Computed values

When a Ni_Pd center (site 2 of 2) in Ca₂Pd (P31m) (1 in 9) is calculated with r²SCAN, the substitution energy E_sub is 1.73 eV.
When Ti₅Ni₃ (P4/mmm) is calculated with HISS, the density of states N(E) averaged over approximately EF ± 0.4 eV is 0.570 states/eV per atom.
We ran rev-vdW-DF2 on As substituting for S (5-fold site) in SrYCuS3 (Cmcm) (1 in 18) (remark: doubtful: it includes the strain energy of another functional's geometry) and found that its substitution energy E_sub is 2.93 eV.
When Zr₅ScSn₂ (I4/mmm) is calculated with r²SCAN, the volumetric mass density is 6.880 g/cm³, the nearest-neighbor distance averaged over all atoms is 3.145 Å, the unit cell dimension a is 6.290 Å, the length of lattice vector c is 9.009 Å, the average distance d_avg from Sc to the 12 nearest atoms is 3.159 Å and the average distance d_avg from Zr to the 12 nearest atoms is 3.159 Å.
When La₂FeZnO₆ (R3̄) is calculated with SOGGA11, the density of states N(E) averaged over approximately EF ± 0.4 eV is 0.403 states/eV per atom, the spin polarization near the Fermi level is -94.58 % and the largest local spin magnetic moment μ_spin is 1.730 Bohr magnetons.
We ran r²SCAN on a Ta_Mg center in γ-magnesium orthosilicate (1 in 8) and found that its total magnetic moment per cell is 0.999 Bohr magnetons.
Experimentally, KTe (P63/mmc) has a volume of 42.70 Å³/atom (diffraction). When dipotassium ditelluride (P6₃/mmc) is calculated with HSE06, the mean atomic volume is 42.8 Å³ per atom.
We ran rev-vdW-DF2 on the (100) surface plane of Rh₃In (I4/mmm) (5.9 Å film) and found that its work function φ is 5.06 eV.
When a Nb_Si center in tetragonal diplatinum silicide (1 in 8) is calculated with PBEsol, the unit cell dimension a is 3.929 Å, the length of lattice vector c is 6.114 Å, the ⟨dNN⟩ (dopant site, 8-fold coordination) is 2.590 Å and the atomic volume change ΔΩ/Ω0 is 2.874 %.
When a Li_Sb center (site 2 of 3) in SbTe (P3̄m1) (1 in 24) is calculated with SevenNet-l3i5+D3(BJ) (machine-learned potential), the substitution energy E_sub is -1.24 eV.
We ran r²SCAN on the (101) surface plane of Zr₂Sn (I4/mcm) (10.9 Å film) and found that its density of states N(E) averaged over approximately EF ± 0.2 eV is 0.729 states/eV per atom.
We ran PBEsol on the (112̄0) surface plane of GaAl₅ (P6̄m2) (5.7 Å film) and found that its nearest-neighbor distance averaged over all atoms is 2.693 Å, its height difference between the highest and lowest nuclei in the film is 4.035 Å and its smallest interatomic separation is 2.680 Å.
When SrPtZn (P6̄m2) is calculated with PBEsol, the density of states N(E) averaged over approximately EF ± 0.4 eV is 0.392 states/eV per atom.
When a neutral V_Pt center (8-fold site) in MgTi₂Pt₂CuZn₂ (P4̄m2) (32-atom cell, from the pure elements) is calculated with BEEF-vdW (remark: doubtful: it includes the strain energy of another functional's geometry), the E_form is 2.95 eV.
We ran PBEsol+DMFT on a thin film exposing the (0001) face of VCo₃ (about 14 Å thick, with Fe for the outermost Co) and found that its largest screened d-shell local moment in the paramagnetic phase is 1.298 Bohr magnetons, its largest instantaneous d-shell magnetic moment is 2.161 Bohr magnetons and its mass enhancement factor is 2.141.
We ran SG4 on the (101̄0) surface plane of CaMgIn (P6̄2m) (13.8 Å film) (remark: doubtful) and found that its density of states N(E) averaged over approximately EF ± 0.2 eV is 0.614 states/eV per atom.
We ran r²SCAN+rVV10 on a neutral C interstitial in Zr2MnPt9 (P4/mmm) (24-atom cell, from the pure elements) (remark: doubtful: it includes the strain energy of another functional's geometry) and found that its E_form is 2.81 eV.
We ran SCAN+rVV10 on a Hf_Sc center in Sc₃MoO₆ (R3̄) (1 in 12) and found that its total magnetic moment per cell is 11 Bohr magnetons and its largest local spin magnetic moment μ_spin is 2.394 Bohr magnetons.
We ran SevenNet-0 (machine-learned potential) on CsKOs₂F₁₂ (R3̄m) and found that its Debye temperature from elastic constants is 152.8 K.
We ran HSE06 on the (110) surface plane of lithium gallium oxide (I4̄2d) (7.9 Å film) and found that its ionization potential (IP) is 7.31 eV.
We ran optB88-vdW on Hf substituting for Y in YIrSi (Pnma) (25% Hf) and found that its density of states N(E) averaged over approximately EF ± 0.4 eV is 0.440 states/eV per atom.
When cubic triniobium tin is calculated with r²SCAN+SOC, the density of states N(E) averaged over approximately EF ± 0.4 eV is 1.095 states/eV per atom.
We ran r²SCAN+D3(BJ) on a neutral V_C center (site 1 of 2) in Si₅C₃ (I4̄2m) (40-atom cell) and found that its total magnetic moment per cell is 2 Bohr magnetons and its largest local spin magnetic moment μ_spin is 0.093 Bohr magnetons.
When a (10-10) film of TaCrGe (about 12 Å thick (on the ordered crystal's own axes)) is calculated with PBEsol, the density of states N(E) averaged over approximately EF ± 0.2 eV is 0.624 states/eV per atom, the spin polarization near the Fermi level is -9.35 % and the largest local spin magnetic moment μ_spin is 1.946 Bohr magnetons.